Simulation summary

| formula | symmetry | case | method | result | expt. |
|---|---|---|---|---|---|
| UCu2P2O10 | C2/m | - | HSE06 | calculated min. direct gap 3.854 eV; direction-averaged hole mass mh (harmonic mean) 1.773 m_0; highest spin magnetic moment among all atomic sites 0.785 Bohr magnetons | - |
| monoclinic PbMg5Se6 | C2/m | - | PBEsol | calculated min. direct gap 2.472 eV | - |
| monoclinic Ba2Ag2ZrSe4S | Cm | - | HSE06 | calculated min. direct gap 1.273 eV | - |
| hexagonal HfS2 | P6_3/mmc | - | HSE12 | calculated min. direct gap 2.073 eV | - |
| monoclinic PbC2O4 | C2/c | under biaxial strain of -0.8% in the (010) plane | OFR2 | calculated min. direct gap 2.876 eV | - |
| rhombohedral RbIBr2 | R-3m | - | PBE0-1/3+SOC | calculated min. direct gap 4.367 eV | - |
| tetragonal Ga5H9 | I4mm | pressurized to 1 GPa | HSE06+D3 | calculated min. direct gap 3.223 eV; 50th-percentile optical transition energy 6.192 eV | - |
| triclinic C6H10N4O | P-1 | - | HSE06+D3 | calculated min. direct gap 5.174 eV | - |
| tetragonal MgSnO3 | P4mm | - | HSE06 | calculated min. direct gap 2.983 eV | - |
| triclinic C20Br14N4 | P-1 | pressurized to 3 GPa | r²SCAN+D3(BJ) | calculated min. direct gap 1.270 eV | - |
| orthorhombic ordered Ga1.5Al0.5O3 | Cmc2_1 | - | HSE06 | calculated min. direct gap 3.985 eV | Ga1.5Al0.5O3 (alloy, monoclinic beta, C2/m): band gap 5.15 eV (film, XPS energy loss onset) |
| greenockite (CdS) | - | +1.5% shear deformation between [0001] and [11-20] | MS-B86bl | calculated min. direct gap 1.500 eV | unstrained CdS (P63mc): band gap 2.42 eV |
| tetragonal BaSrTi2Sn4O12 | I4mm | under biaxial strain of +1% in the (001) plane | M06-2X | calculated min. direct gap 6.359 eV | - |
| triclinic C5H9Cl4Hg2NO2 | P1 | - | r²SCAN+D3(BJ) | calculated min. direct gap 3.535 eV | - |
| triclinic C28H24N2O4S4 | P-1 | pressurized to 1.5 GPa | r²SCAN+D4 | calculated min. direct gap 1.305 eV | - |
| orthorhombic Hf2ZrGeO8 | Cmmm | - | evGW0@PBEsol | calculated min. direct gap 4.400 eV | - |
| monoclinic LaAlHfO5 | C2/c | - | DD-r²SCANH | calculated min. direct gap 6.186 eV; 50th-percentile optical transition energy 11.81 eV | - |
| monoclinic CH6N4O4 | P2_1/c | - | PBEsol+D3 | calculated min. direct gap 1.798 eV | - |
| cubic Au2MoO4 | Fd-3m | - | HSE06 | calculated min. direct gap 1.976 eV | - |
| Al5As4Sb | Imm2 | +3.6% biaxial strain in the (001) plane | TASK | calculated min. direct gap 1.909 eV | - |
| rhombohedral RbNbO3 | R3m | in the unit cell of KNbO3 | HSE06 | calculated min. direct gap 4.677 eV; shear modulus (VRH average) 45.45 GPa; Young's modulus (Voigt–Reuss–Hill average) 122.7 GPa; C11 260.9 GPa; C12 95.11 GPa; C13 63.95 GPa | - |
| SnSi3 | Pmmn | - | HSE06 | calculated min. direct gap 1.006 eV | - |
| monoclinic ordered PbS0.2Se0.8 | C2/m | under biaxial strain of +2% in the (001) plane, other dimensions fixed | HSE06 | calculated min. direct gap 0.944 eV; ΔE vs. the undeformed cell 8.726 meV per atom; mean in-plane stress (negative in compression) 2.318 GPa | - |
| triclinic C12H12N2Te2 | P-1 | pressurized to 4 GPa | HISS | calculated min. direct gap 2.044 eV; direction-averaged hole mass mh (harmonic mean) 0.804 m_0 | - |
| orthorhombic In5GaP4Sb2 | Pmm2 | - | HSE06 | calculated min. direct gap 0.566 eV | - |
| orthorhombic In2Al3As4Sb | Imm2 | in the unit cell of Ga2Al3As4Sb | HSE06 | calculated min. direct gap 1.544 eV | - |
| orthorhombic LaAgO3 | Ama2 | - | r²SCAN0 | calculated min. direct gap 3.663 eV | - |
| orthorhombic C2H6Cl5TaTe | Cmc2_1 | pressurized to 2 GPa | LDA | calculated min. direct gap 1.551 eV | - |
| Cs3K2AuBi2 | R-3m | +5.4% shear strain between [0001] and [11-20] | HSE06 | calculated min. direct gap 1.353 eV | - |
| CdMg3S4 | Pmm2 | - | r2SCAN | calculated min. direct gap 3.161 eV | - |
| Cs2ScBr5 | P4/mmm | - | BLYP | calculated min. direct gap 2.808 eV | - |
| orthorhombic GaSF | Amm2 | - | SCAN+rVV10 | calculated min. direct gap 3.043 eV | - |